DFT results

crystal & space group & case & experimental value & theory & remark & result \\
\hline
H6O2ICl & R3m & under biaxial strain of -3% in the (0001) plane, other dimensions fixed & - & HSE06+D3 & - & calculated direct band gap 5.682 eV; strain energy per atom 4.343 meV atom⁻¹; mean in-plane stress σ∥ (positive = tensile) -1.377 GPa \\
NiCu2Al & I4/mmm & - & - & PBEsol & - & formation energy from the elements -0.28 eV atom⁻¹ \\
CaPdAl6 & P4/mmm & biaxial ε∥ = -1.6%, (001) plane & - & MACE-MPA-0 (machine-learned potential) & - & atomic volume 19.1 A^3/atom \\
B2 VRu & Pm-3m & +1% biaxial strain in the (110) plane & - & r²SCAN+D3(BJ)-ATM & - & N(E) within ~0.2 eV of EF 1.545 states/eV per atom; average vF 3.127 10⁵ m/s; strain energy per atom 3.328 meV atom⁻¹; mean in-plane stress σ∥ (positive = tensile) 3.788 GPa \\
NaCl-type ScS & - & uniaxially strained by -0.75% along [001] & - & rev-vdW-DF2 & without LO-TO splitting & ω_max(Γ) 336 cm-1 \\
MgTe & P3m1 & - & MgTe (phase not stated): band gap = 3.49 eV & r²SCANh & - & calculated Eg 3.58 eV \\
ordered Mg0.25Cd0.75Te & Pmm2 & - & - & HSE06 & - & calculated Eg 1.92 eV \\
ZrS2 & R-3m & under biaxial strain of +1% in the (0001) plane, other dimensions fixed & unstrained ZrS2 (1T trigonal, P-3m1): highest zone-centre phonon = 334 cm⁻¹ (300 K, micro-Raman spectroscopy) & rVV10 & without LO-TO splitting & ω_max(Γ) 324 cm-1 \\
ordered SnSe1.5Te0.5 & P3m1 & - & - & LDA (VWN) & - & N(E) within ~0.2 eV of EF 0.225 states/eV per atom \\
V3CuAg & Cmcm & - & - & rev-vdW-DF2 & doubtful: it includes the strain energy of another functional's geometry & enthalpy of mixing ΔH_mix from the I4/mmm end members V3Ag2 and V3Cu2 46.24 meV atom⁻¹ \\
Sn5S2Se2Te & R3m & -2.4% biaxial strain in the (10-10) plane & - & SCAN+rVV10 & doubtful: the cell's symmetry or starting geometry may have kept it from a lower structure & calculated Eg 0.00 eV \\
CsLi2SeCl & I4mm & - & - & RS-DDH & - & calculated Eg 5.12 eV \\
HfSn3Zr4N2 & Fmmm & - & - & MS-B86bl & - & N(E) within ~0.2 eV of EF 0.687 states/eV per atom \\
Hf2MoN & Immm & - & - & rVV10 & - & calculated Eg 0.00 eV \\
PdNiSi & P42/mmc & - & - & PBEsol & - & N(E) within ~0.2 eV of EF 0.420 states/eV per atom; Hill shear modulus 56.75 GPa; Hill-averaged Young's modulus 154.3 GPa; elastic tensor component C11 241.0 GPa; elastic tensor component C12 162.8 GPa; elastic tensor component C13 149.8 GPa \\
In4AlSb3P2 & Cm & biaxial ε∥ = +1%, (001) plane & - & PET-OMAD-S (machine-learned potential) & - & strain energy per atom 1.273 meV atom⁻¹; mean in-plane stress σ∥ (positive = tensile) 0.690 GPa \\
LuBS3 & C2/m & lattice parameters set to LaBS3 values & - & HSE06 & - & calculated Eg 2.94 eV \\
Ca2SnTe3 & P-3m1 & - & - & LDA & - & conduction-band effective mass 0.20 m0 \\
CsRb2TaTe4 & I-42m & - & - & GW (G0W0 from PBEsol) & - & calculated direct band gap 2.635 eV \\
MgIn2GeN4 & I-42m & - & - & revTPSS & - & calculated Eg 0.74 eV \\
Ga4AlSb2As3 & R3m & - & - & PBEsol & - & wavenumber of the lowest-lying optical phonon at the Brillouin zone centre (negative if imaginary) 37.18 cm-1; isotropic average of the lattice thermal conductivity tensor at 300 K 18.12 W m⁻¹ K⁻¹; κL (⊥ c, 300 K) 20.29 W m⁻¹ K⁻¹; lattice thermal conductivity κL along c at 300 K 13.80 W m⁻¹ K⁻¹; mean κ_lat of the monoisotopic crystal at T = 300 K 18.46 W m⁻¹ K⁻¹ \\
YGeNO2 & Imma & - & - & MACE-MPA-0 (machine-learned potential) & - & atomic volume 11.1 A^3/atom \\
Hf2WAl3 & R-3m & uniaxial strain ∥ [0001]: +3%, transverse dimensions constant & - & PET-OMAD-S (machine-learned potential) & - & strain energy per atom 11.22 meV atom⁻¹; applied uniaxial stress (σ > 0 for tension) 6.554 GPa \\
Fe2CoZn & P4mm & - & - & r2SCAN & - & calculated Eg 0.00 eV \\